Calculated properties

crystal  space group  case  functional  remark  result  experiment
chalcopyrite CdSiAs2  I-42d  -2.25% biaxial strain in the (100) plane, other dimensions held  vdW-DF2  -  directionally averaged hole effective mass (harmonic mean) 0.125 m₀  -
V5IrSi2  P-4m2  -  PBEsol  -  atomic volume 12.6 Å3/atom  -
monoclinic Mo2Re2S5TeSe2  Pm  +0.5% uniaxial strain along [100]  HSE06+D3(BJ)  -  atomic volume 17.8 Å3/atom  -
C5H8N4O4  Cc  -  SevenNet-0+D3(BJ) (machine-learned potential)  -  atomic volume 9.0 Å3/atom  volume = 9.37 Å³/atom (100 K, diffraction)
monoclinic C6H2F4O2  P2_1/c  -  r²SCAN+D3(BJ)  -  softest optical mode frequency at q = 0 (negative if unstable) 41.86 cm⁻¹  -
trigonal AlB2N2As  P3m1  -  rSCAN  -  strong optical absorption onset E_onset at 10 μm⁻¹ 3.636 eV; optical reflectance for 589 nm light 20.94 %; index of refraction at 589 nm 2.687; extinction coefficient k at 589 nm 0.031; index of refraction at 193 nm 3.146; extinction coefficient k at 193 nm 1.118  -
tetragonal PtPd2Ga  P4/mmm  -  PBEsol  -  softest optical mode frequency at q = 0 (negative if unstable) 105.0 cm⁻¹  -
Ga4AlAs3Sb2  Imm2  +1.5% biaxial strain in the (100) plane  HSE06  -  theoretical Eg^dir 0.745 eV; strain energy per atom 4.878 meV atom⁻¹; direction-averaged in-plane stress σip (positive for tension) 2.098 GPa  -
monoclinic InAl2NSb2  Cm  -  r²SCAN+D4  -  N(E) within ~0.2 eV of EF 0.241 states/eV per atom  -
monoclinic Co2AgNi5  P2  -0.75% biaxial strain in the (001) plane  PET-OMat-S (machine-learned potential)  -  atomic volume 11.5 Å3/atom  -
orthorhombic Si4Ge3Sn  Pmm2  +1.5% biaxial strain in the (010) plane  r²SCAN  -  softest optical mode frequency at q = 0 (negative if unstable) 79.27 cm⁻¹  -
GeBi2S2Te2  Pmm2  -  PBEsol  -  formation energy from the elements -0.12 eV atom⁻¹  -
Hf4C2TeSe  P-6m2  -  HSE06  -  N(E) within ~0.2 eV of EF 0.168 states/eV per atom  -
monoclinic AgCuZn4  C2/m  -  HSE06  doubtful: it relaxed to a cell whose proportions differ from the given one's by over 8%  atomic volume 14.6 Å3/atom  -
AgNi2IO6  R3  -  PET-OMat-S (machine-learned potential)  not the ground state  softest optical mode frequency at q = 0 (negative if unstable) 74.95 cm⁻¹  -
triclinic Rb2Al2Se3S  P1  at 4 GPa  WC  -  theoretical bandgap energy 2.97 eV  -